{"compound": "LiScCoSn", "space_group": "F-43m", "method": "DFT-r2SCAN", "max. atomic moment [Bohr magnetons]": 1.35, "spontaneous magnetization [T]": 0.00, "absolute spin polarisation at the Fermi level [%]": 0.0, "energy gain of the FM state over the most stable alternative spin configuration [meV per magnetic atom]": -11.7}
{"compound": "calcium cobalt silicide CaCoSi", "space_group": "P4/nmm, No. 129", "method": "DFT-r2SCAN", "max. atomic moment [Bohr magnetons]": 0.88, "spontaneous magnetization [T]": 0.00, "absolute spin polarisation at the Fermi level [%]": 0.0, "energy gain of the FM state over the most stable alternative spin configuration [meV per magnetic atom]": -24}
{"compound": "potassium gold chloride KAuCl3", "space_group": "I4/m, No. 87", "method": "an independent-particle absorption spectrum (r2SCAN+rVV10, shifted to HSE06's gap)", "remark": "on HSE06's gap", "589 nm birefringence": 0.804, "real refractive index (589 nm)": 1.25}
{"compound": "PmTiSbO6", "space_group": "P312, No. 149", "method": "DFT-r2SCAN", "density [g cm⁻³]": 5.78, "energy relative to competing phases [meV per atom]": 9}
{"compound": "LiFeSb", "space_group": "F-43m", "method": "DFT-r2SCAN", "net magnetization [μ_B/atom]": 0.0}
{"compound": "rock-salt strontium sulfide", "experiment": "smallest direct gap 4.83 eV (NaCl type, single crystal, 2 K, direct gap at X point), density 3.7 g/cm³ (NaCl type)", "method": "HSE06+D3", "calculated smallest valence-to-conduction band separation at the same k-point [eV]": 3.89, "density [g cm⁻³]": 3.79, "energy relative to competing phases [meV per atom]": -386}
{"compound": "BaTa2O3(AsO4)2", "space_group": "R32", "method": "DFT-r2SCAN", "ε(0)": 20}
{"compound": "Sr2CoSbO6", "space_group": "I4/mmm", "method": "r2SCAN+U", "density [g cm⁻³]": 6.05}
{"compound": "calcium ruthenium boride CaRuB4", "space_group": "Cmmm, No. 65", "method": "DFT-r2SCAN", "net magnetization [μ_B/atom]": 0.0}
{"compound": "CsNbF6", "space_group": "R-3", "system": "temperature: 600, doping: 21", "method": "a constant relaxation time in r2SCAN with spin-orbit coupling", "CRTA Seebeck coefficient α at an n-type doping level of 10²¹ cm⁻³ and 600 K [uV/K]": -269, "thermopower at 600 K for hole doping of 10²¹ cm⁻³ within the constant scattering time approximation [uV/K]": 318}
{"compound": "BaSrSn2P2", "space_group": "P4mm", "method": "PBEsol with the coupling to phonons", "Sommerfeld constant γ [mJ/(mol K²)]": 6.99}
{"compound": "scandium hafnium antimonide ScHf2Sb", "space_group": "I-4, No. 82", "method": "DFT-r2SCAN", "volume per atom [Å³/atom]": 23}
{"compound": "yttrium beryllium silicide YBeSi", "space_group": "P6_3/mmc, No. 194", "method": "DFT-PBE", "net magnetization [μ_B/atom]": 0.0}
{"compound": "CeNiAl", "space_group": "P-62m", "method": "phonons alone in r2SCAN, at 300 K", "electron λ_mfp (300 K, r2SCAN) [nm]": 4.2}
{"compound": "Li4TiS3Br2", "space_group": "Imm2, No. 44", "method": "r2SCAN+rVV10", "net magnetization [μ_B/atom]": 0.0}
{"compound": "Na3Li4Be3Cl13", "space_group": "P63", "method": "DFT-PBEsol", "highest longitudinal piezoelectric stress constant [C/m2]": 0.16, "d_33,max [pC/N]": 7.1, "maximum longitudinal piezoelectric voltage coefficient [mV m/N]": 128.9, "maximum shear piezoelectric coefficient [pC/N]": 14.5, "hydrostatic piezoelectric coefficient d_h [pC/N]": 7.4, "maximum electromechanical coupling coefficient k_t² [%]": 1.7}
{"compound": "cesium lead fluoride Cs3Pb2F7", "space_group": "Pc, No. 7", "method": "DFT-r2SCAN", "optical dielectric constant": 2.61, "min. optical phonon freq. (Γ point) [cm-1]": 13, "frequency of the highest optical mode at the Γ point (LO–TO splitting included) [cm-1]": 410, "mean infrared-active phonon frequency [cm-1]": 83}
{"compound": "PbZr(BO3)2", "space_group": "R-3, No. 148", "system": "temperature: 300", "method": "DFT-r2SCAN", "LTC in the direction of easiest heat flow at room temperature from the phonon Boltzmann equation at the r2SCAN level [W m⁻¹ K⁻¹]": 2.59, "lowest directional κ_L at room temperature (r2SCAN, phonon BTE) [W m⁻¹ K⁻¹]": 1.70, "κ_L,max/κ_L,min at room temperature (r2SCAN, BTE)": 1.52, "average lattice thermal conductivity κ_L at room temperature without isotope scattering (Boltzmann transport equation, r2SCAN) [W m⁻¹ K⁻¹]": 2.35, "r2SCAN average phonon linewidth-to-frequency ratio at room temperature [%]": 3.7, "mean free path above which phonons carry half of the heat at room temperature (Boltzmann transport, r²SCAN) [nm]": 3.5}
{"compound": "CsIn2Sb2", "space_group": "I4/mmm", "method": "r2SCAN+rVV10", "density [g cm⁻³]": 5.46, "atomization energy per atom [eV atom⁻¹]": 2.73, "DOS at the Fermi level [per eV per atom]": 0.156}
{"compound": "cesium silver bromide CsAgBr2", "space_group": "Cmcm, No. 63", "method": "DD-RSH-CAM with spin-orbit coupling", "calculated energy by which the lowest direct gap exceeds the band gap with the DD-RSH-CAM functional [eV]": 0.40}
{"compound": "cubic Laves phase YRh2", "method": "DFT-r2SCAN", "phonon-limited resistivity at room temperature along the most conductive direction (r2SCAN) [μΩ-cm]": 24.65, "ρ_max/ρ_min over crystal directions in r2SCAN": 1, "r2SCAN electron-phonon resistivity at 77 K in the Ziman approximation [μΩ-cm]": 4.22, "phonon-limited temperature coefficient of resistivity α (r2SCAN, 300 K) [% per K]": 0.355, "Drude scattering time τ at room temperature [fs]": 14.4, "intraband plasma energy at the r2SCAN level [eV]": 3.71}
{"compound": "chalcopyrite silver gallium selenide", "method": "r2SCAN+rVV10 with independent particles and r2SCAN+rVV10's gap, where absorption reaches 1 per μm", "photon energy at α = 1 × 10⁴ cm⁻¹ [eV]": 1.11}
{"compound": "TlSbO2", "space_group": "P4mm, No. 99", "method": "DFT-HSE06", "volume per atom [Å³/atom]": 20}
{"compound": "Ba(OH)F", "space_group": "Imm2", "method": "r2SCAN, of the electrons alone, at long wavelengths", "optical anisotropy Δn": 0.009, "refractive index n": 1.589}
{"compound": "MoO3", "space_group": "P21/c", "experiment": "MoO3 (Pnma): volume 12.69 Å³/atom (diffraction)", "method": "r2SCAN+D4", "volume per atom [Å³/atom]": 13}
{"compound": "Nb-Ni compound NbNi3", "space_group": "P6_3/mmc, No. 194", "experiment": "NbNi3 (Pmmn): formation enthalpy -127.2 kJ/mol (powder, calorimetry)", "method": "DFT-PBEsol", "formation energy from the elements [eV atom⁻¹]": -0.3}
{"compound": "LiCu3Be(BF4)F8", "space_group": "P1", "method": "r2SCAN+rVV10", "formation energy from the elements [eV atom⁻¹]": -2.5}
{"compound": "strontium calcium beryllium silicide SrCaBe4Si4", "space_group": "P2/m, No. 10", "system": "spin-restricted", "method": "DFT-r2SCAN", "formation energy from the elements [eV atom⁻¹]": -0.2}
{"compound": "MgSiS4", "space_group": "C2/m, No. 12", "method": "DFT (LDA)", "TD-DFT optical penetration depth δ_p at λ = 30.4 nm [nm]": 385.6, "TD-DFT optical penetration depth δ_p at λ = 58.4 nm [nm]": 22.5, "reflectivity at 30.4 nm (TDDFT) [%]": 0.16, "reflectivity at 58.4 nm (TDDFT) [%]": 6.4, "ratio of the absorption depth at 30.4 nm to that at 58.4 nm": 17.2}
{"compound": "chlorine trifluoride oxide", "space_group": "P-1, No. 2", "method": "r2SCAN+rVV10", "volume per atom [Å³/atom]": 14}
{"compound": "MoTeSe", "space_group": "Pnma, No. 62", "method": "DFT-r2SCAN", "formation energy from the elements [eV atom⁻¹]": -0.5}
{"compound": "AgHg2AsI2", "space_group": "I-42d, No. 122", "method": "DFT-HSE06", "calculated smallest valence-to-conduction band separation at the same k-point [eV]": 0.92}